LiPt2Ti (Fm-3m, no. 225) by r2SCAN meta-GGA -> formation energy per atom -0.88 eV/atom
tantalum dioxyfluoride (P3_121, no. 152) by r2SCAN meta-GGA -> formation energy per atom -3.28 eV/atom
NiPd2Zr (I4/mmm, no. 139) by r2SCAN meta-GGA -> formation energy per atom -0.60 eV/atom
BeEr2Pd6 (Fm-3m, no. 225) by r2SCAN meta-GGA -> formation energy per atom -0.95 eV/atom
BBr4K (I4_1/a, no. 88) by r2SCAN+rVV10 -> formation energy per atom -1.01 eV/atom
Rb2SnTe4Zr (C2/c, no. 15) by r2SCAN+rVV10 -> formation energy per atom -0.97 eV/atom
La5Mg (C2/m, no. 12) by r2SCAN meta-GGA -> formation energy per atom -0.01 eV/atom
CuGa2Si2As5 (P1) by HSE06 hybrid DFT -> formation energy per atom -0.24 eV/atom
KI3Cl2 (Cmcm) by r2SCAN+rVV10 -> formation energy per atom -0.84 eV/atom
Yb3AlC (Pm-3m) by r2SCAN meta-GGA -> formation energy per atom -0.21 eV/atom
RbAlS8 (I-4) by r2SCAN+rVV10 -> formation energy per atom -0.46 eV/atom
Cd2IP3 (C2/c, no. 15) by r2SCAN meta-GGA -> formation energy per atom -0.33 eV/atom
Li2NaSb (F-43m, no. 216) by r2SCAN meta-GGA -> formation energy per atom -0.58 eV/atom
CdLaTl (P6_3mc, no. 186) by r2SCAN meta-GGA -> formation energy per atom -0.53 eV/atom
Ba3S5Te2Zr2 (I4/mmm, no. 139) by r2SCAN+rVV10 -> formation energy per atom -2.08 eV/atom
InTe (Pm-3m) by r2SCAN+rVV10 -> formation energy per atom -0.12 eV/atom; vs experiment: InTe (I4/mcm): formation enthalpy = -71.2 kJ/mol (298.15 K, direct synthesis in a calorimetric bomb)
LaLi2N3Si (C2/m, no. 12) by r2SCAN meta-GGA -> formation energy per atom -1.14 eV/atom
BaNbO6Ta (Pc, no. 7) by r2SCAN meta-GGA -> formation energy per atom -3.20 eV/atom
LaScBe4C4 (P4/mmm) by r2SCAN meta-GGA -> formation energy per atom -0.30 eV/atom
beryllium carbonate (P2_1, no. 4) by r2SCAN+rVV10 -> formation energy per atom -1.99 eV/atom; vs experiment: BeCO3 (phase not stated): formation enthalpy = -1024 kJ/mol
CALYO (I4mm, no. 107) by r2SCAN+rVV10 -> formation energy per atom -3.57 eV/atom
LaPd2Si2 (I4/mmm, no. 139) by DFT-LDA -> formation energy per atom -0.99 eV/atom
SbSrTh (I4/mmm, no. 139) by r2SCAN+rVV10 -> formation energy per atom -0.90 eV/atom
C2Lu2Te (C2/m, no. 12) by r2SCAN+rVV10 -> formation energy per atom -0.85 eV/atom
Cs2TlAsO3 (R3m) by r2SCAN meta-GGA -> formation energy per atom -1.48 eV/atom
defect chalcopyrite cadmium thiogallate by r2SCAN meta-GGA -> formation energy per atom -0.85 eV/atom
BaMgSi (Pnma, no. 62) by HSE06 hybrid DFT -> formation energy per atom -0.40 eV/atom
Na3(SeO3)F (R3m) by r2SCAN meta-GGA -> formation energy per atom -1.93 eV/atom
F17Ge2Lu3 (P-1, no. 2) by r2SCAN meta-GGA -> formation energy per atom -3.57 eV/atom
Cl2CsISn (Pmc2_1, no. 26) by r2SCAN+rVV10 -> formation energy per atom -1.48 eV/atom
BeICl (Cmmm) by r2SCAN+rVV10 -> formation energy per atom -1.17 eV/atom
B2GaIr5Zn2 (P4/mbm, no. 127) by r2SCAN meta-GGA -> formation energy per atom -0.33 eV/atom